Simulation summary

Crystal  Space group  Theory  Bulk modulus [GPa]  lab value
W4SiGe7  Imm2  DFT-PBEsol  196  -
TaTiVN3  P-6  DFT-PBEsol  293  -
ordered K₃AuI₀.₅Br₁.₅  #5  PET-MAD-S 1.6+D3(BJ) (machine-learned potential)  15  -
ordered Mg₀.₆Zn₀.₄Se  #166  DFT-PBEsol  71  -
BaBiSbO₆  #149  DFT-PBEsol  84  -
TiAlCo₄  #216  DFT-PBEsol  177  -
InGaSe₃  #194  MACE-MPA-0 (machine-learned potential)  54  -
PtNiGeSi  #25  SOGGA  182  -
Zn3PI3  Pm  DFT-PBEsol  29  -
BaLu₂O₄  #227  DFT-PBEsol  119  -
Ga₂SeTe₂  #9  MACE-MPA-0 (machine-learned potential)  25  Ga2SeTe2 (defect zincblende, periodic 2D vacancy structures, F-43m): bulk modulus 45 GPa (powder, 300 K, high-pressure X-ray diffraction in diamond anvil cell)
KInO2  P63/mmc  DFT (LDA)  108  -
NbWSeTe3  P3m1  rVV10  40  -
CuPt-ordered GaP₀.₅As₀.₅  -  DFT-PBEsol  76  -
V8NiPd2Pt  C2/m  PET-OMat-S (machine-learned potential)  196  -
CaB₂GeO₆  #148  DFT-PBEsol  137  -
B₃AlP₂As₂  #160  PET-MAD-S 1.6 (machine-learned potential)  116  -
A15 Mo₃Sn  -  DFT (r2SCAN)  231  -
SrBO₃  #1  DFT-PBEsol  56  -
ordered ScAl₀.₂₅In₀.₇₅O₃  #2  SevenNet-0+D3(BJ) (machine-learned potential)  159  -
V₂RhC  #160  DFT-PBEsol  261  -
TiNbPd₄  #47  PET-OMAD-S (machine-learned potential)  190  -
ordered In₀.₇₅Ga₀.₂₅Se₀.₂₅S₀.₇₅  #6  HISS+SOC  21  -
CsRb₂InCl₆  #146  DFT-PBEsol  15  -